{"formula": "FeZr2", "sg": "I4/mcm, no. 140", "xc": "GGA-PBE", "atomic volume [Å³ per atom]": 19, "expt.": "volume = 19.01 Å³/atom (diffraction)"}
{"formula": "K2MnPdF6", "sg": "I4/mmm", "xc": "r2SCAN+U", "atomic volume [Å³ per atom]": 15}
{"formula": "Hf5Sn2S12", "sg": "C2/m", "case": "no spin", "xc": "GGA-PBE", "crystallographic density Dx [g/cm³]": 4.29, "E_coh per atom [eV/atom]": 5.28}
{"formula": "Cl4H5P", "sg": "Cm, no. 8", "xc": "r2SCAN+rVV10", "heat of formation [eV/atom]": -0.5}
{"formula": "Br6Cs2Po", "sg": "Fm-3m, no. 225", "xc": "r2SCAN+rVV10", "crystallographic density Dx [g/cm³]": 4.82, "energy above the convex hull of competing phases [meV/atom]": -129, "E_coh per atom [eV/atom]": 2.76, "expt.": "density = 4.75 g/cm³ (face-centered cubic)"}
{"formula": "NaRuO3", "sg": "R-3", "xc": "r²SCAN", "heat of formation [eV/atom]": -1.4}
{"formula": "MgHF3·H2O", "sg": "P1, no. 1", "xc": "r²SCAN", "atomic volume [Å³ per atom]": 8}
{"formula": "F4LiMn", "sg": "P2_1/c, no. 14", "case": "double counting: following, kelvin: 600", "xc": "PBEsol+DMFT at 600 K", "magnetic-ion contribution to the states at the poorer edge of the DMFT gap (0 if there is no gap or a wide band sets it) [%]": 79}
{"formula": "F11Ni2Rb7", "sg": "I4/mmm, no. 139", "xc": "r2SCAN+U", "calculated lowest direct bandgap [eV]": 5.24}
{"formula": "La2SSe2", "sg": "Pnma, no. 62", "xc": "HSE", "calculated band gap Eg [eV]": 1.3}
{"formula": "NbO4Rh", "sg": "C2/m, no. 12", "case": "spin polarisation off", "xc": "r²SCAN", "atomic volume [Å³ per atom]": 11}
{"formula": "SrAlSbTe4", "sg": "Pnma", "xc": "r²SCAN", "heat of formation [eV/atom]": -0.8}
{"formula": "MnO4Ta", "sg": "P-1, no. 2", "xc": "r2SCAN+U", "atomic volume [Å³ per atom]": 11}
{"formula": "Al2H3Rb2", "sg": "C2/m, no. 12", "xc": "HSE", "calculated lowest direct bandgap [eV]": 1.04}
{"formula": "FK2MnP", "sg": "P4/nmm, no. 129", "xc": "r²SCAN", "calculated lowest direct bandgap [eV]": 0.38}
{"formula": "H2Ni3O6", "sg": "P-1, no. 2", "xc": "r2SCAN+rVV10", "largest atomic magnetic moment [Bohr magnetons]": 0.87, "saturation magnetization [T]": 0.24, "magnitude of the spin polarization at the Fermi level [%]": 100, "energetic preference for ferromagnetism over the lowest-lying alternative ordering [meV per magnetic atom]": 4}
{"formula": "O6Pb3W", "sg": "Cmc2_1, no. 36", "xc": "GGA-PBE", "heat of formation [eV/atom]": -1.6}
{"formula": "BaMg5Sb4", "sg": "I-4m2", "case": "element: Ba", "xc": "PET-MAD, harmonic (on a structure that the potential relaxed and DFT didn't)", "frequency of the softest zone-centre optic mode with a machine-learning interatomic potential (negative when imaginary) [cm^-1]": 31, "MLIP highest zone-center phonon frequency without the non-analytical correction [cm^-1]": 285, "phonon ω_min over cell-doubling q (ML potential, < 0 if imaginary) [cm^-1]": 16, "most negative phonon frequency (MLIP, 0 if no imaginary modes) [cm^-1]": 0, "phonon ω_max (MLIP) [cm^-1]": 312, "mean phonon frequency ⟨ω⟩ (MLIP) [cm^-1]": 154}
{"formula": "LiSe2Y", "sg": "R-3m, no. 166", "xc": "DD-r2SCANH with spin-orbit coupling", "calculated band gap Eg [eV]": 2.8}
{"formula": "Nb2Mo2N3", "sg": "R-3m", "case": "no spin", "xc": "r²SCAN", "shear modulus of elasticity [GPa]": 163, "Young's modulus [GPa]": 419}
{"formula": "Be4C3W", "sg": "P6_3/mmc, no. 194", "xc": "r²SCAN", "atomic volume [Å³ per atom]": 8}
{"formula": "CuS3TlZr", "sg": "Cmcm, no. 63", "case": "spin polarisation off", "xc": "r²SCAN", "atomic volume [Å³ per atom]": 22}
{"formula": "Cr3AlB2", "sg": "Pmmm", "xc": "r²SCAN", "heat of formation [eV/atom]": -0.3}
{"formula": "Na2Cu2ZrS4", "sg": "C2/m", "xc": "r²SCAN", "crystallographic density Dx [g/cm³]": 3.91, "energy above the convex hull of competing phases [meV/atom]": 1, "E_coh per atom [eV/atom]": 4.27}